Computed values

Crystal	Space group	Theory	MLIP-predicted bulk modulus (Reuss average) at 300 K [GPa]	expt.
TiSc2B4N	No. 166	a learned potential, Reuss's bound at 300 K, on a structure that the potential relaxed and DFT didn't	211.5	-
Al2O3	C2/m	a learned potential, Reuss's bound at 300 K, on a structure that the potential relaxed and DFT didn't	202.5	Al2O3 (phase not stated): bulk modulus = 255.07 GPa (298 K, adiabatic)
YReCo	Imma	a learned potential, Reuss's bound at 300 K, on a structure that the potential relaxed and DFT didn't	140.2	-
tantalum borate	No. 141	a learned potential, Reuss's bound at 300 K, on a structure that the potential relaxed and DFT didn't	294.1	-
Ni4CuO5	No. 2	a learned potential, Reuss's bound at 300 K, on a structure that the potential relaxed and DFT didn't	197.1	-
MoSrBa2O6	No. 14	a learned potential, Reuss's bound at 300 K, on a structure that the potential relaxed and DFT didn't	111.8	-
Sc2Cd3Ge3S12	No. 149	a learned potential, Reuss's bound at 300 K, on a structure that the potential relaxed and DFT didn't	13.9	-
boron nitride	No. 38	a learned potential, Reuss's bound at 300 K, on a structure that the potential relaxed and DFT didn't	241.8	BN (4-coordinate): bulk modulus = 369 GPa
SnCu3Pt4	No. 166	a learned potential, Reuss's bound at 300 K, on a structure that the potential relaxed and DFT didn't	197.1	-
Cu2Ti2B3	No. 63	a learned potential, Reuss's bound at 300 K, on a structure that the potential relaxed and DFT didn't	187.2	-
Y8BP6	No. 225	a learned potential, Reuss's bound at 300 K, on a structure that the potential relaxed and DFT didn't	78.7	-
YGeSbO6	No. 149	a learned potential, Reuss's bound at 300 K, on a structure that the potential relaxed and DFT didn't	164.9	-
Si5As2	No. 63	a learned potential, Reuss's bound at 300 K, on a structure that the potential relaxed and DFT didn't	54.2	-
Gd3Co8	Im-3m	a learned potential, Reuss's bound at 300 K, on a structure that the potential relaxed and DFT didn't	108.1	-
PdZr6As2	No. 189	a learned potential, Reuss's bound at 300 K, on a structure that the potential relaxed and DFT didn't	130.8	-
MoCr2SrBa2O9	No. 194	a learned potential, Reuss's bound at 300 K, on a structure that the potential relaxed and DFT didn't	140.5	-
Suzuki-type MgNa6Cl8	-	a learned potential, Reuss's bound at 300 K, on a structure that the potential relaxed and DFT didn't	21.7	-
Al3Ta4Ti	No. 140	a learned potential, Reuss's bound at 300 K, on a structure that the potential relaxed and DFT didn't	164.6	-
Ni16Mg6As7	No. 225	a learned potential, Reuss's bound at 300 K, on a structure that the potential relaxed and DFT didn't	134.4	-
ZnLa2BaO5	No. 140	a learned potential, Reuss's bound at 300 K, on a structure that the potential relaxed and DFT didn't	116.0	-
VLi2O3	No. 15	a learned potential, Reuss's bound at 300 K, on a structure that the potential relaxed and DFT didn't	83.0	-
CaAl4As4	P-3m1	a learned potential, Reuss's bound at 300 K, on a structure that the potential relaxed and DFT didn't	68.6	-
Th2S3-type titanium(III) oxide	No. 62	a learned potential, Reuss's bound at 300 K, on a structure that the potential relaxed and DFT didn't	250.3	bulk modulus = 296 GPa (powder, synchrotron X-ray diffraction in a diamond anvil cell)
Sc8O	No. 164	a learned potential, Reuss's bound at 300 K, on a structure that the potential relaxed and DFT didn't	65.6	-